First-principles data

MACE-MPA-0 (machine-learned potential) predicts that Rb₃CuI₂ [Immm, No. 71] has a V/N of 48.6 Å³ per atom.
PBEsol predicts that ordered Zr₀.₅Ti₁.₅Ta [P4/mmm, No. 123] has a V/N of 17.9 Å³ per atom.
r2SCAN+D4+SOC predicts that Ca₄BiSe₂I [I4/mmm, No. 139] has a V/N of 29.8 Å³ per atom.
HSE06 predicts that Ag₃AsSe₄ [P4̄3m, No. 215] (-1.6% biaxial strain parallel to (111)) has a V/N of 26.2 Å³ per atom.
PBEsol predicts that Ru₅Cu₃ [P6̄m2, No. 187] has a V/N of 12.8 Å³ per atom.
LDA gives InSnBi [F-43m] a V/N of 30.5 Å³ per atom.
HSE06 predicts that CoPtCu [Imm2] has a V/N of 13.5 Å³ per atom.
r2SCAN gives Zn₅Hg₂S₆Se [Imm2, No. 44] a V/N of 21.7 Å³ per atom.
r2SCAN+D3(BJ) predicts that HfZr₂S₃Se₃ [P3m1, No. 156] has a V/N of 24.0 Å³ per atom.
r2SCAN gives MoAl₄ [I4/m, No. 87] a V/N of 15.1 Å³ per atom.
r2SCAN gives Sc₄IrAu [P4/mmm, No. 123] (remark: doubtful) a V/N of 20.9 Å³ per atom.
rVV10 gives SnSe₂ [R3̄m, No. 166] (P = 4.5 GPa) a V/N of 24.9 Å³ per atom. As measured, SnSe2 (P-3m1) at ambient pressure has a volume of 25.74 Å³/atom (diffraction).
r2SCAN0+SOC predicts that BeHg₃S₄ [I4̄2m, No. 121] has a V/N of 21.9 Å³ per atom.
SevenNet-0 (machine-learned potential) gives Ag₂MgSiO₄ [I4̄2m, No. 121] a V/N of 13.4 Å³ per atom.
r2SCAN predicts that AgZnSO4F [C2/c] has a V/N of 12.1 Å³ per atom.
PET-MAD-S 1.6 (machine-learned potential) predicts that Nb₂Ni₃RhAl₆ [I4mm, No. 107] has a V/N of 13.7 Å³ per atom.
PET-MAD-S 1.6 (machine-learned potential) gives Ni₃Sn [I4/mmm, No. 139] (-2% biaxial strain parallel to (110)) a V/N of 12.3 Å³ per atom. Experimentally, unstrained Ni3Sn (Fm-3m) has a volume of 13.37 Å³/atom (diffraction).
HSE06 predicts that PtCo3Al4 [P4/mmm] has a V/N of 11.9 Å³ per atom.
SevenNet-0+D3(BJ) (machine-learned potential) predicts that ScBi₃Se₂Te₄ [Pm, No. 6] has a V/N of 30.5 Å³ per atom.
r2SCAN gives NbWB₂ [Pmc2₁, No. 26] a V/N of 10.8 Å³ per atom.
sX-LDA predicts that NaGeO₆I [P312, No. 149] (-2% biaxial strain parallel to (0001)) has a V/N of 11.2 Å³ per atom.
r2SCAN gives VPt₃ [Pm3̄m, No. 221] (-3% strain applied along the [001] axis) a V/N of 14.7 Å³ per atom. As measured, unstrained VPt3 (Pm-3m) has a volume of 14.59 Å³/atom (diffraction).
PBEsol predicts that Li₂Au₂SnPbO₄ [C2, No. 5] has a V/N of 15.4 Å³ per atom.
HSE06 gives Ti2GaO [R3m] a V/N of 12.6 Å³ per atom.